Computed values

compound	space group	theory	remark	result	expt.
orthorhombic LaScO3	Pnma	HSE06 hybrid DFT	-	calculated min. direct gap 5.85 eV; calculated energy gap including spin-orbit interaction 5.83 eV	band gap = 6.0 eV (onset of optical conductivity)
BaZnGaF7	P21/c	r2SCAN meta-GGA	-	calculated min. direct gap 5.68 eV	-
rubidium ozonide	P2₁	HSE06 hybrid DFT	-	calculated min. direct gap 3.39 eV	-
MoTeSe	P-3m1	HSE06+D3	-	calculated min. direct gap 1.81 eV; calculated energy gap including spin-orbit interaction 0.66 eV; ρ 8.04 g/cm³; energy relative to the most stable decomposition products 29 meV/atom	-
Ag₂CdGeTe₃Se	Cm	HSE06 hybrid DFT	-	calculated min. direct gap 0.56 eV; calculated energy gap including spin-orbit interaction 0.39 eV	-
BaSr₂(PO₄)₂	R-3m	HSE06 hybrid DFT	-	calculated min. direct gap 7.50 eV; calculated energy gap including spin-orbit interaction 7.32 eV; ρ 4.78 g/cm³; energy relative to the most stable decomposition products 13 meV/atom	-
CaCo₄O₈	C2/m	r²SCANh	-	calculated min. direct gap 1.65 eV; ρ 4.54 g/cm³; energy relative to the most stable decomposition products 39 meV/atom	-
MgScAlO₄	P2/m	HSE06 hybrid DFT	-	calculated min. direct gap 5.93 eV	-
yttrium orthoaluminate	P6₃cm	HSE06 hybrid DFT	-	calculated min. direct gap 5.69 eV; calculated energy gap including spin-orbit interaction 5.69 eV	-
La₂Ta₂(TeO₄)(PO₄)₄(SO₄)	P1	HSE06 hybrid DFT	-	calculated min. direct gap 4.07 eV; calculated energy gap including spin-orbit interaction 4.05 eV; ρ 3.94 g/cm³; energy relative to the most stable decomposition products 96 meV/atom	-
ScInS₃	I4₁/amd	HSE06+D3	-	calculated min. direct gap 2.49 eV; calculated energy gap including spin-orbit interaction 2.46 eV; ρ 3.81 g/cm³; energy relative to the most stable decomposition products 37 meV/atom	-
SrCdSi2P4	I-4	HSE06 hybrid DFT	-	calculated min. direct gap 1.00 eV; calculated energy gap including spin-orbit interaction 1.00 eV	-
α-boric oxide	P3₁21	PBE0	-	calculated min. direct gap 9.43 eV; ρ 2.43 g/cm³; energy relative to the most stable decomposition products 10 meV/atom	density = 2.56 g/cm³ (B2O3-I (hexagonal))
Ba2HfTiO6	Fm-3m	HSE06 hybrid DFT	-	calculated min. direct gap 4.02 eV	-
NiGeTeO₆	P-31c	r²SCAN+U+rVV10	-	calculated min. direct gap 3.30 eV	-
Bi₂In₂Se₅	P3m1	HSE06 hybrid DFT	-	calculated min. direct gap 0.80 eV; calculated energy gap including spin-orbit interaction 0.19 eV	-
ordered Hg₀.₅Cd₀.₅Se	I-42d	HSE06 hybrid DFT	-	calculated min. direct gap 0.67 eV; calculated energy gap including spin-orbit interaction 0.54 eV	-
Zn₂HfO₄	C2/m	r²SCANh	-	calculated min. direct gap 4.25 eV; ρ 6.99 g/cm³; energy relative to the most stable decomposition products 67 meV/atom	-
Mg₂HgZnSe₄	I-42m	HSE06 hybrid DFT	-	calculated min. direct gap 2.13 eV	-
KPt2Se3	P-3m1	HSE06 hybrid DFT	-	calculated min. direct gap 1.82 eV; calculated energy gap including spin-orbit interaction 1.56 eV	-
orthorhombic perovskite NGO	-	HSE06 hybrid DFT	4f levels left out	calculated min. direct gap 5.68 eV	smallest direct gap = 6.29 eV (generalized ellipsometry)
ordered Bi₂Se₀.₅S₂.₅	C2/m	HSE06 hybrid DFT	-	calculated min. direct gap 1.05 eV	-
NaSmCoWO₆	P2₁	HSE06 hybrid DFT	4f levels left out	calculated min. direct gap 3.41 eV; calculated energy gap including spin-orbit interaction 3.34 eV	-
AgGaTeSe	I2₁2₁2₁	HSE06 hybrid DFT	-	calculated min. direct gap 1.33 eV; calculated energy gap including spin-orbit interaction 1.15 eV	-
spinel Sn3N4	Fd-3m	HSE06 hybrid DFT	-	calculated min. direct gap 1.64 eV; calculated energy gap including spin-orbit interaction 1.64 eV	band gap = 1.6 eV (powder, soft X-ray absorption and emission spectroscopy), band gap = 1.55 eV (γ, spinel)
Sr₂MgTeO₆	I4/m	HSE06 hybrid DFT	-	calculated min. direct gap 4.64 eV	-
NaGdHgF6	P3	HSE06 hybrid DFT	-	calculated min. direct gap 5.58 eV; calculated energy gap including spin-orbit interaction 5.18 eV	-
Mg₃IrO₆	R-3	r2SCAN meta-GGA	-	calculated min. direct gap 0.79 eV	-
ordered MoTe₀.₅Se₁.₅	Cmce	r²SCAN+D4	-	calculated min. direct gap 1.34 eV	MoTe0.5Se1.5 (alloy, P63/mmc): optical gap = 1.42 eV (1 layer, photoluminescence peak)
ordered In₀.₇₅Ga₀.₂₅P	P-43m	HSE06 hybrid DFT	-	calculated min. direct gap 1.64 eV	In0.75Ga0.25P (P63mc): band gap = 1.6 eV (nanostructure, 10 K, photoluminescence assigned to band-to-band emission)
NaGe₃SbTe₅	R3m	HSE06 hybrid DFT	-	calculated min. direct gap 1.22 eV; calculated energy gap including spin-orbit interaction 0.78 eV	-
SrRh₂O₄	Pmmn	HSE06 hybrid DFT	-	calculated min. direct gap 3.21 eV; calculated energy gap including spin-orbit interaction 3.19 eV	-